Computed values

1. InGa<sub>3</sub>Sb<sub>4</sub> (Amm2, orthorhombic): PBEsol+D3 computed ε(lowest unoccupied) − ε(highest occupied) 0.000 eV
2. PbCaO<sub>2</sub> (Pmma, orthorhombic), (100) surface, 4.9 Å film: RPBE+D3 conduction band minimum below the vacuum level 1.38 eV
3. Ti<sub>2</sub>CGe MAX phase (P6<sub>3</sub>/mmc, hexagonal), vanadium-on-Ti substitution, 1 in 16: DFT-PBE substitution energy E<sub>sub</sub> 0.70 eV
4. Si<sub>2</sub>CGe (Pmn2<sub>1</sub>, orthorhombic), (100) surface, 8.5 Å film: PBE+D3(BJ) ionization energy 4.77 eV
5. Y4Sc2AlInN8 (Pm): MACE-MPA-0 (machine-learned potential) volume 12.9 Å³ per atom
6. MgFe2SnO6 (R3): DFT-PBEsol computed maximum bandgap in the neighbourhood of the Fermi energy 0.585 eV, computed ε(lowest unoccupied) − ε(highest occupied) 0.585 eV
7. Au<sub>2</sub>PbP<sub>2</sub> (Cmcm, orthorhombic), neutral V<sub>Au</sub> center (3-fold site), 30-atom cell: PBE+D3(BJ) D(E) averaged from about 0.4 eV below to about 0.4 eV above E<sub>F</sub> 0.304 states/eV per atom
8. galena (PbS) (Fm-3m, cubic), P<sub>S</sub> center, 1 in 16: mBJ computed maximum bandgap in the neighbourhood of the Fermi energy 0.915 eV, computed ε(lowest unoccupied) − ε(highest occupied) 0.000 eV [lab value: undoped PbS (Fm-3m): band gap 0.41 eV (powder, diffuse reflectance)]
9. rhombohedral CsGeBr<sub>3</sub> (R3m, rhombohedral), (11-20) surface, 16.0 Å film: PBE+D3 conduction band minimum below the vacuum level 3.51 eV
10. SnTiO<sub>4</sub> (P312, trigonal): DFT-r2SCAN average electron effective mass 1.62 mₑ
11. KBe<sub>2</sub>BO<sub>3</sub>F<sub>2</sub> (R32, rhombohedral), neutral V<sub>K</sub> center, 36-atom cell: DFT (LDA) M<sub>tot</sub> per cell 0.999 Bohr magnetons, highest spin moment of any atom 0.079 Bohr magnetons
12. CuPt-ordered Ga<sub>2</sub>AsSb (R3m, rhombohedral), (11-20) surface, 4.2 Å film: DFT-PBE conduction band minimum below the vacuum level 3.53 eV
13. NbMoAl<sub>10</sub> (P312, trigonal), neutral V<sub>Al</sub> center (site 5 of 5), 36-atom cell, from the pure elements: rSCAN (remark: doubtful: it includes the strain energy of another functional's geometry) formation energy 2.40 eV
14. Ca2AsBr (P3m1): DFT-PBEsol (remark: doubtful) directional harmonic mean hole mass ⟨1/m<sub>h</sub>*⟩⁻¹ 1.004 mₑ
15. InBiSb<sub>2</sub>Te<sub>6</sub>, freestanding sheet: rSCAN (remark: doubtful) conduction band minimum below the vacuum level 4.85 eV
16. TaNbVN<sub>3</sub> (R3, rhombohedral), Bi<sub>Ta</sub> center, 1 in 4: DFT-PBE D(E) averaged from about 0.4 eV below to about 0.4 eV above E<sub>F</sub> 0.203 states/eV per atom
17. antifluorite Rb2Te (Fm-3m), P substituting for Te, 1 in 8: SevenNet-0 (machine-learned potential) substitution energy E<sub>sub</sub> 2.90 eV
18. TiCrC<sub>2</sub> (R-3m, rhombohedral), Mo<sub>Cr</sub> center, 1 in 7: DFT-PBEsol lattice constant a 2.945 angstrom, cell length c 14.54 angstrom, average nearest-neighbor distance at the 6-coordinate dopant site 2.104 angstrom, change in average atomic volume 1.893 %
19. Zn<sub>2</sub>GeSiN<sub>4</sub> (Pc, monoclinic): DFT-PBEsol volume 10.8 Å³ per atom
20. TaS2, P substituting for S in a sheet, 1 in 24: PET-OMAD-S (machine-learned potential) substitution energy E<sub>sub</sub> 1.60 eV
21. RuIr<sub>3</sub>O<sub>8</sub> (Cmmm, orthorhombic): DFT (LDA) D(E) averaged from about 0.4 eV below to about 0.4 eV above E<sub>F</sub> 0.491 states/eV per atom, VRH shear modulus G 96.79 GPa, Young's modulus (Voigt–Reuss–Hill average) 264.3 GPa
22. high-pressure cubic PdF<sub>2</sub>, (001) surface, 10.5 Å film: PET-OMat-S (machine-learned potential) (remark: doubtful: the cells may differ in a second way, such as a distortion that only some of them made, so their differences needn't come from the stated change) surface formation energy -0.25 J m⁻²
23. Be1 Ca1 Pb2 Ti1 (P4/nmm), (100)-oriented surface, 4.5 Å film: DFT-r2SCAN D(E) averaged from about 0.2 eV below to about 0.2 eV above E<sub>F</sub> 0.591 states/eV per atom, spin polarization near the Fermi level 42.17 %, highest spin moment of any atom 1.443 Bohr magnetons
24. LaYPd<sub>5</sub>Zn<sub>5</sub> (P3m1, trigonal), In<sub>Zn</sub> center (site 3 of 3), 1 in 15: DFT-r2SCAN substitution energy E<sub>sub</sub> 0.21 eV